{"compound": "Ge₁₀SiCP₁₂", "system": "sheet", "method": "HSE03", "calculated band gap Eg [eV]": 1.83}
{"compound": "orthorhombic SbSI", "space_group": "Pnma, #62", "method": "HSE06 hybrid DFT", "calculated band gap Eg [eV]": 2.20, "experiment": "band gap = 1.9 eV (powder, room-temperature diffuse reflectance)"}
{"compound": "orthorhombic PtAgPb", "space_group": "Imma, #74", "method": "WC", "calculated band gap Eg [eV]": 0.00}
{"compound": "rhombohedral InSe", "space_group": "R3m, #160", "system": "sheet, 3-layer stack", "method": "HSE06@PBE", "calculated band gap Eg [eV]": 1.37, "experiment": "InSe (rhombohedral gamma, R3m): band gap = 1.34 eV (few layers, 12 nm, photoluminescence)"}
{"compound": "rhombohedral Cu₃NbSe₃S", "space_group": "R3m, #160", "method": "DFT (PBE)", "calculated band gap Eg [eV]": 1.39}
{"compound": "orthorhombic NbWB₂(010) slab", "space_group": "Amm2, #38", "system": "film 9.6 angstroms in thickness", "method": "DFT-LDA", "calculated band gap Eg [eV]": 0.00}
{"compound": "rhombohedral SnSiC₂(112̄0) slab", "space_group": "R3m, #160", "system": "film 6.7 angstroms in thickness", "method": "HSE06@PBE", "calculated band gap Eg [eV]": 1.08}
{"compound": "monoclinic Sb₄S₃Te₃", "space_group": "C2/m, #12", "system": "sheet, 1 monolayer", "method": "HSE06@PBE", "calculated band gap Eg [eV]": 1.04}